[GGA-PBE] ordered YSc0.5Al0.5N2 in R3m: calculated smallest direct gap = 1.120 eV
[GW (G0W0 from PBE)] hexagonal LaBr3: calculated smallest direct gap = 5.974 eV; vs experiment: band gap 5.9 eV
[HSE] SnO2 in P3221: calculated smallest direct gap = 3.359 eV; vs experiment: SnO2 (tetragonal, P42/mnm): band gap 3.54 eV (300 K)
[HSE] PbSiCSe in R3m, at 2 GPa: calculated smallest direct gap = 1.489 eV
[r²SCAN] SnC in P63mc, started as P63mc (form 2): calculated smallest direct gap = 1.034 eV
[HSE06@PBE] BiSbSe3, sheet: calculated smallest direct gap = 1.303 eV
[GGA-PBEsol] CdZn6Se3Te4 in R3m, (0001)-plane biaxial strain: +3%: calculated smallest direct gap = 0.230 eV
[GGA-PBE] ordered Ba0.5Sr0.5HfO3 in Pmm2, (100)-plane biaxial strain: +3%: calculated smallest direct gap = 4.036 eV
[TPSS] Ba3NBi in P63/mmc: calculated smallest direct gap = 0.756 eV
[PW91] InGaAl2O6 in R3: calculated smallest direct gap = 3.155 eV
[HSE06@PBE] BaAl2ZrO6 in R32: calculated smallest direct gap = 5.021 eV
[GFN1-xTB (tight binding)] BN in P-6m2, (0001)-plane biaxial strain: +3%: calculated smallest direct gap = 3.739 eV; vs experiment: BN (hexagonal (layered), P63/mmc): smallest direct gap 6.42 eV (film, 300 K, photocurrent excitation spectroscopy)
[HSE06@PBE] ilmenite-type NaNbO3 in R-3: calculated smallest direct gap = 6.049 eV; vs experiment: NaNbO3 (Pbcm): smallest direct gap 4.45 eV (295 K, spectroscopic ellipsometry)
[GLLB-SC] ordered MoS1.75Se0.25 in P3m1, under 3 GPa: calculated smallest direct gap = 1.531 eV
[PBE0] TiSe2O6 in P21/c, (001)-plane biaxial strain: +0.8%: calculated smallest direct gap = 4.727 eV
[GW (G0W0 from PBE)] C in Fd-3m, (111)-plane biaxial strain: +1.5%: calculated smallest direct gap = 7.051 eV; vs experiment: unstrained C (diamond, Fd-3m): smallest direct gap 7.3 eV
[GGA-PBE] InAlO3 in P63/mmc, same cell size and shape as InGaO3: calculated smallest direct gap = 1.960 eV
[GGA-PBE] ordered Hg0.5Zn0.5Cl2, two-dimensional crystal: calculated smallest direct gap = 2.627 eV
[PBEsol0] Pb3HfF10 in Pmmm: calculated smallest direct gap = 5.394 eV
[GGA-PBE] Cs4PbBr6 in R-3c, on the lattice of Cs4PbI6: calculated smallest direct gap = 3.753 eV
[GW (G0W0 from PBE)] Hf2ZrTiO8 in Pm: calculated smallest direct gap = 4.867 eV
[HSE06@PBE] ordered Cd0.5Zn0.5S0.5Se0.5 in Pmm2, (010)-plane biaxial strain: -1%: calculated smallest direct gap = 1.753 eV; vs experiment: Cd0.5Zn0.5S0.5Se0.5 (wurtzite, P63mc): band gap 2.45 eV (film, 300 K, optical transmission)
[GW (G0W0 from PBE)] cubic AlLaO3 in Pm-3m, +1% uniaxial deformation along [110]: calculated smallest direct gap = 4.834 eV; vs experiment: unstrained AlLaO3 (R-3c): band gap 5.6 eV (single crystal, optical measurement)
[r²SCAN] GaIn2As3 in P3m1 (remark: doubtful: the gap is so narrow that the bands may be crossed or inverted): calculated smallest direct gap = 0.041 eV